Computed values

1. NaAsS2 (space group P21/c): r2SCAN+rVV10 volume 22.7 A^3/atom; vs measured: volume 23.00 Å³/atom (diffraction)
2. Mo₂ZnLi₂N₄ (space group R3m): DFT (PBEsol) volume 9.5 A^3/atom
3. Li3Sc(BO3)2 (space group C2): r2SCAN meta-GGA volume 9.4 A^3/atom; vs measured: Li3Sc(BO3)2 (P21/c): volume 9.69 Å³/atom (293 K, diffraction)
4. Tl₃Pd₂Na (space group P6/mmm): r2SCAN meta-GGA volume 25.4 A^3/atom